Task: estimate the r²SCAN+rVV10 result for HgCd3S4 (Pmn21) (at 300 K).
Answer: median mean free path Λ of thermal energy carriers 15 nm, median group velocity of heat-carrying phonons 1.4 km s⁻¹ and median τ of heat-carrying phonons 11 ps

Task: estimate the r²SCAN+rVV10 result for monoclinic NiPt2Se6 (C2/m) (for T = 300 K).
Answer: median speed of the phonons responsible for heat conduction along the easiest heat-flow direction 2.1 km s⁻¹ and median lifetime of phonons carrying heat along the best-conducting direction 41 ps

Q: What does r²SCAN+rVV10 give for Al2TeSe4 (I4/m) (at 300 K)?
A: The phonon thermal conductivity along the a axis is 4.1 W/m-K, the lattice thermal conductivity along [010] is 4.1 W/m-K and the lattice thermal conductivity along the c axis is 6.5 W/m-K.

Q: What does r²SCAN+rVV10 give for monoclinic NiPtS4 (P2/m) (for T = 600 K)?
A: The lattice thermal conductivity κ_L of an individual 100 nm crystallite along the a axis is 16 W/m-K, the intragranular κ_lat along the b axis (grain size 100 nm) is 24 W/m-K and the κ_L along c in a single 100 nm grain is 2.3 W/m-K.

Q: What does r²SCAN with spin–orbit coupling give for holes in the valence band of monoclinic dicopper oxide (Cu2O) (P2_1/m) (remark: The undoped crystal's own electrons and holes change the coefficient by 10 μV/K or more up to 10²⁰ per cm³ at 300 K, up to 10²⁰ at 600 K and up to 10²¹ at 900 K, and the second set's often at heavier doping and lower temperature too. Those values, of which some even have their sign reversed, hang on the overlap, and on giving electrons and holes the same relaxation time. r2SCAN can close a real gap. HSE06 gives these bands a gap of 0.35 eV)?
A: The S (600 K, doping 1e+18 cm⁻³) is -7 uV/K, the S (600 K, doping 1e+19 cm⁻³) is -4 uV/K, the S (600 K, doping 1e+20 cm⁻³) is 19 uV/K and the S (600 K, doping 1e+21 cm⁻³) is 78 uV/K.

Task: estimate the r²SCAN with spin–orbit coupling result for conduction-band electrons in trigonal MgPdF6 (P-31c).
Answer: maximum PF/τ at 300 K 23 ×10¹⁰ W/(m K² s), maximum PF/τ at 600 K 29 ×10¹⁰ W/(m K² s) and maximum PF/τ at 900 K 27 ×10¹⁰ W/(m K² s)

Q: What does r²SCAN+U+rVV10 give for orthorhombic TlFeBr3 (Pnma) (for T = 300 K)?
A: The median mean free path Λ of thermal energy carriers is 11 nm, the median group velocity of heat-carrying phonons is 1.2 km s⁻¹ and the median τ of heat-carrying phonons is 8.3 ps.

Task: estimate the HSE06 with spin–orbit coupling result for hexagonal TlScS2 (P6_3/mmc).
Answer: intrinsic S at 900 K 387 uV/K

Q: What does HSE06 give for tetragonal Zn3BeS4 (I-42m)?
A: The electronic dielectric constant is 5.11, the refraction index is 2.26, the birefringence is 0.006, the reflectivity below the band gap is 0.150 and the electronic polarizability is 20.0 Å³ per formula unit.

Task: estimate the r2SCAN result for trigonal YAlTeO6 (P-31c).
Answer: electron–LO-phonon coupling constant α_e 2.25, binding energy of the electron polaron 162 meV, effective mass of the electron polaron 0.93 m₀, hole polaron coupling constant (Froehlich alpha) 6.08 and average LO phonon energy 70 meV

Task: estimate the r²SCAN+U result for orthorhombic cobalt orthovanadate (Co3V2O8) (Cmc2_1).
Answer: pressure derivative of the highest mode frequency 3.1 cm-1/GPa, mode gamma of the highest-energy phonon 0.46, lowest mode Grüneisen parameter γ_i, excluding modes below 50 cm-1 0.0 and bulk modulus of elasticity 131 GPa
Experiment gives Co3V2O8 (Cmce) a bulk modulus of 122 GPa (powder, high-pressure X-ray diffraction to 9.3 GPa).

Task: estimate the r²SCAN+U result for monoclinic Ti2Si2O7 (C2/m).
Answer: bulk modulus of elasticity 180 GPa

Task: estimate the r²SCAN+U result for delafossite palladium cobaltate (R-3m).
Answer: vibrational Helmholtz free energy at 50 K 79 meV atom⁻¹, vibrational Helmholtz free energy at 100 K 78 meV atom⁻¹, vibrational Helmholtz free energy at 200 K 72 meV atom⁻¹, vibrational Helmholtz free energy at 298 K 59 meV atom⁻¹, vibrational Helmholtz free energy at 600 K -14 meV atom⁻¹ and vibrational Helmholtz free energy at 1000 K -165 meV atom⁻¹

Q: What does r²SCAN with spin–orbit coupling give for holes in the valence band of trigonal CaZn2N2 (P-3m1)?
A: The S (300 K, doping 1e+18 cm⁻³) is 532 uV/K, the S (300 K, doping 1e+19 cm⁻³) is 335 uV/K, the S (300 K, doping 1e+20 cm⁻³) is 154 uV/K and the S (300 K, doping 1e+21 cm⁻³) is 57 uV/K.

Q: What does r²SCAN+rVV10 give for rhombohedral Cu3TaTe3S (R3m) (for T = 300 K)?
A: The lattice thermal conductivity is 5.2 W/m-K, the κ_lat without phonon-isotope scattering is 5.3 W/m-K, the lattice thermal conductivity including grain-boundary scattering (100 nm grains) is 2.7 W/m-K, the phonon thermal diffusivity D_ph is 3.2 mm²/s, the C_V/V is 1.61 MJ/(m³ K) and the heat-capacity-weighted anharmonic linewidth (% of frequency) is 1.5.

Q: What does r²SCAN+U give for monoclinic SrCo3(P2O7)2 (P2_1/c) (for T = 600 K)?
A: The median mean free path Λ of thermal energy carriers is 12 nm, the median group velocity of heat-carrying phonons is 3.2 km s⁻¹ and the median τ of heat-carrying phonons is 3.2 ps.

Task: estimate the r²SCAN with spin–orbit coupling result for conduction-band electrons in hexagonal Te2Se (P6_3mc) (remark: The undoped crystal's own electrons and holes change the coefficient by 10 μV/K or more up to 10¹⁹ per cm³ at 600 K and up to 10²⁰ at 900 K, and the second set's often at heavier doping and lower temperature too. Those values hang on the gap, and on giving electrons and holes the same relaxation time. r2SCAN usually makes a gap too narrow. HSE06 gives these bands a gap of 0.41 eV).
Answer: S (300 K, doping 1e+18 cm⁻³) -301 uV/K, S (300 K, doping 1e+19 cm⁻³) -132 uV/K, S (300 K, doping 1e+20 cm⁻³) -85 uV/K and S (300 K, doping 1e+21 cm⁻³) -26 uV/K

Q: What does r2SCAN give for tetragonal LiPN2 (I-42d)?
A: The elastic stiffness C11 is 280 GPa, the elastic stiffness C12 is 22.2 GPa, the elastic stiffness C13 is 123 GPa, the elastic stiffness C33 is 222 GPa, the elastic stiffness C44 is 166 GPa and the elastic stiffness C66 is 102 GPa.

Task: estimate the HSE06 with spin–orbit coupling result for conduction-band electrons in L12 Pt3Pb (Pm-3m).
Answer: S (300 K, doping 1e+18 cm⁻³) 29 uV/K, S (300 K, doping 1e+19 cm⁻³) 28 uV/K, S (300 K, doping 1e+20 cm⁻³) 22 uV/K and S (300 K, doping 1e+21 cm⁻³) -33 uV/K

Task: estimate the r²SCAN and r²SCAN+rVV10 result for monoclinic Sr3Si2P4 (C2/c).
Answer: static ε_r 14.1

Q: What does r²SCAN+rVV10 give for orthorhombic Ba2LaInS5 (Cmc2_1) (for T = 600 K)?
A: The median mean free path Λ of thermal energy carriers is 3.6 nm, the median group velocity of heat-carrying phonons is 1.7 km s⁻¹ and the median τ of heat-carrying phonons is 2.5 ps.

Task: estimate the r2SCAN result for Sr2CaAl2P4 (C2/m).
Answer: electronic dielectric constant 7.94, vibrational part of the static dielectric constant 8.18, refraction index 2.82, birefringence 0.172, reflectivity below the band gap 0.227 and electronic polarizability 35.0 Å³ per formula unit

Task: estimate the r²SCAN with spin–orbit coupling result for holes in the valence band of orthorhombic In3AsSe3 (Pmn2_1) (remark: The undoped crystal's own electrons and holes change the coefficient by 10 μV/K or more up to 10¹⁸ per cm³ at 600 K and up to 10¹⁹ at 900 K, and the second set's often at heavier doping and lower temperature too. Those values, of which some even have their sign reversed, hang on the gap, and on giving electrons and holes the same relaxation time. r2SCAN usually makes a gap too narrow. HSE06 gives these bands a gap of 1.01 eV).
Answer: S (900 K, doping 1e+18 cm⁻³) -172 uV/K, S (900 K, doping 1e+19 cm⁻³) 363 uV/K, S (900 K, doping 1e+20 cm⁻³) 275 uV/K and S (900 K, doping 1e+21 cm⁻³) 96 uV/K

Q: What does r²SCAN with spin–orbit coupling give for cubic cobalt arsenic sulfide (CoAsS) (P2_13) (remark: The undoped crystal's own electrons and holes change the coefficient by 10 μV/K or more up to 10¹⁸ per cm³ at 900 K, and the second set's often at heavier doping and lower temperature too. Those values hang on the gap, and on giving electrons and holes the same relaxation time. r2SCAN usually makes a gap too narrow. HSE06 gives these bands a gap of 1.72 eV)?
A: The intrinsic σ/τ at 600 K is 0.00063 ×10¹⁸ per Ω m s and the intrinsic σ/τ at 900 K is 0.036 ×10¹⁸ per Ω m s.